Calculated properties

compound; space group; case; method; remark; result; experimental value
HfCoPdIn; #216; nickel incorporated on the palladium sublattice, 1 out of 8; r2SCAN; doubtful: the average over energy may be far from the value at the Fermi level itself, and can even change the other way; spin polarisation near the Fermi level 3.44 %; -
La₄CoPd₃Ge₄N₄; #121; -; PET-OMat-S (machine-learned potential); -; "transverse speed of sound in a polycrystal 2.592 km/s; elastic Debye temperature 333.4 K"; -
PbCuF₄ (010); #12; 5.7 Å thick; LDA+U; doubtful: the cells may differ in a second way, such as a distortion that only some of them made, so their differences needn't come from the stated change; electron affinity 5.62 eV; -
ScHfCuGa; #216; -; PBEsol; -; "density of states within about 0.4 eV of the Fermi level 0.768 states/eV per atom; spin polarisation near the Fermi level -0.97 %; largest spin moment on one atom 0.172 μB"; -
Hf₆CN₂; #162; neutral nitrogen monovacancy, 27-atom supercell, referenced to the pure elements; optB88-vdW; doubtful: it includes the strain energy of another functional's geometry; formation energy 4.53 eV; -
WFePt₂; #123; hafnium incorporated on the tungsten sublattice, 1 out of 8; MS-PBEl; -; "density of states within about 0.4 eV of the Fermi level 0.559 states/eV per atom; spin polarisation near the Fermi level -23.79 %; net spin moment of the cell 27.39 μB; largest spin moment on one atom 3.144 μB"; -
SnB2O3F2; P31m; -; rVV10; -; "lattice constant a 4.547 Å; lattice constant c 4.741 Å; density 4.426 g/cm³; mean distance to the nearest neighbour 1.574 Å; mean spacing of the layers 4.741 Å"; a = 4.507 Å (single crystal, single-crystal X-ray diffraction)
Cs₂PoCl₂Br₄ (101); #139; 6.3 Å thick; SCAN+rVV10; doubtful: it includes the strain energy of another functional's geometry; surface energy 0.12 J/m2; -
Mg₁₄GaSn; #187; neutral magnesium self-interstitial, 32-atom supercell, referenced to the pure elements; r2SCAN; doubtful: a label or description may not fit the structure that was computed; formation energy 1.40 eV; -
In₃NP₂; #44; sulfur incorporated on the phosphorus sublattice, 1 out of 10; HSE06; -; substitution energy -0.34 eV; -
ScBi₂S₄Br; #12; tellurium incorporated on the bromine sublattice, 1 out of 6; HSE12s; -; "calculated gap between filled and empty levels 1.113 eV; net spin moment of the cell 1 μB; largest spin moment on one atom 0.621 μB"; -
LaCoGa₆; #123; germanium incorporated on the gallium sublattice (next to 2 Co and 3 Ga), 1 out of 24; PBEsol; -; density of states within about 0.4 eV of the Fermi level 0.397 states/eV per atom; -
Ca₂ScPt₄Si₃; #21; neutral silicon on the platinum site (site 2 of 3), 30-atom supercell, referenced to the pure elements; HSE06; doubtful: it includes the strain energy of another functional's geometry; formation energy 1.81 eV; -
BaMgPdAl; R3m; (11-20) surface, 6.7 Å film; mBEEF; -; density of states within about 0.2 eV of the Fermi level 0.815 states/eV per atom; -
Cu₃Nb₂O₈; #2; zinc incorporated on the niobium sublattice, 1 out of 4; HSE12s; not the ground state; "calculated widest gap near the Fermi level 2.318 eV; calculated gap between filled and empty levels 2.318 eV; net spin moment of the cell 3 μB; largest spin moment on one atom 0.827 μB"; Cu3Nb2O8 (P-1): band gap = 2.5 eV (film, 145 nm, 295 K, UV-vis absorption edge)
CaMo₆S₈; #148; -; rev-vdW-DF2; -; density of states within about 0.4 eV of the Fermi level 0.541 states/eV per atom; -
Ca₅RhPd₄ (110); #123; 7.4 Å thick; r2SCAN; -; "mean distance to the nearest neighbour 2.934 Å; distance between the film's outermost nuclei 5.140 Å; shortest distance between two atoms 2.804 Å"; -
La6GaSn2; P-62m; -; OFR2; doubtful: it includes the strain energy of another functional's geometry; formation energy -0.62 eV/atom; -
TiNbSi₂As₂; #99; -; r2SCAN; -; "lattice constant a 3.481 Å; lattice constant c 7.886 Å"; -
Mn2Bi3; R-3c; (0001) surface, 8.7 Å film; r2SCAN; -; "mean distance to the nearest neighbour 2.780 Å; distance between the film's outermost nuclei 8.302 Å; shortest distance between two atoms 2.718 Å"; -
Fe₄Pt₃Pd; #123; neutral platinum on the iron site, 32-atom supercell, referenced to the pure elements; r2SCAN; -; formation energy 0.13 eV; -
Be₁₂Nb; #139; neutral niobium on the beryllium site (12-fold site), cell size N_atoms = 52; PBEsol; -; density of states within about 0.4 eV of the Fermi level 0.208 states/eV per atom; -
Zr₄PtCu (110); #123; 9.3 Å thick; r2SCAN+SOC; -; density of states within about 0.2 eV of the Fermi level 0.948 states/eV per atom; -
RaMnSbF (100); #129; 9.0 Å thick; HSE03; not the ground state; "density of states within about 0.2 eV of the Fermi level 0.299 states/eV per atom; spin polarisation near the Fermi level 74.45 %; largest spin moment on one atom 4.085 μB"; -
YbNi₂P₂; #69; -; r2SCAN; doubtful; Poisson's ratio (Hill average) 0.256; -
TiNb₂TaC₄; #123; tungsten incorporated on the titanium sublattice, doped with 12.5% tungsten; r2SCAN+SOC; -; density of states within about 0.4 eV of the Fermi level 0.326 states/eV per atom; -
full-Heusler Co₂FeAl; -; -; HSE06; -; "density of states within about 0.4 eV of the Fermi level 0.484 states/eV per atom; spin polarisation near the Fermi level -42.47 %; largest spin moment on one atom 3.170 μB"; CoFe0.5Al0.5 (Pm-3m): ordered moment = 2.68 μB (film, 10 nm, for Fe, 300 K, XMCD sum rules)
Zr₃O; -; (11-20)-oriented slab, thickness of about 11 Å, with substitution of the outermost Zr by Sn; MVS; -; work function 4.79 eV; -
Hf₂Ni₁₂P₇; #174; tantalum incorporated on the hafnium sublattice (15-fold site), 1 out of 4; PBEsol; -; substitution energy 1.51 eV; -
gahnite (zinc aluminate); -; selenium incorporated on the zinc sublattice, doped with 25% selenium; HSE06; -; "calculated widest gap near the Fermi level 3.320 eV; calculated gap between filled and empty levels 3.320 eV"; -
CaGa₂Al₂ (100); #129; 8.6 Å thick; HSE06; doubtful: it includes the strain energy of another functional's geometry; surface energy 0.80 J/m2; -
Sc₄Rh₂AuCu (10-10); #166; 5.3 Å thick; r2SCAN; -; surface energy 1.53 J/m2; -